PET-OMAD-S (machine-learned potential) run on ZrOSe in P4/nmm finished: cell volume per atom = 15 Å³/atom
LDA run on Ba2MgTeO6 in Fm-3m finished: bulk elastic modulus = 137 GPa
PBEsol run on Lu4S3O4 in Amm2 finished: cell volume per atom = 16 Å³/atom
HSE06 run on CaY2AlO in P4/mmm finished: formation enthalpy = -1.4 eV/atom
HSE06 run on Ga3BP4 in R3m finished: calculated band gap = 1.5 eV
r2SCAN run on BaSrAuZn in R3m finished: ab-plane electron-phonon resistivity at room temperature = 46.55 uOhm cm, phonon contribution to the c-axis resistivity at room temperature = 48.43 uOhm cm, EPC constant λ = 0.505, 300 K electron mean free path = 4.800 nm
PET-OMat-S+D3(BJ) (machine-learned potential) run on CsCl-type calcium monotelluride, at 1.5 GPa finished: cell volume per atom = 28 Å³/atom [observed: CaTe (Fm-3m) at ambient pressure: volume 31.93 Å³/atom (diffraction)]
HISS run on SrTiPt2Ga in I-4m2 (remark: without LO-TO splitting) finished: maximum zone-center phonon frequency (no LO-TO splitting) = 245 1/cm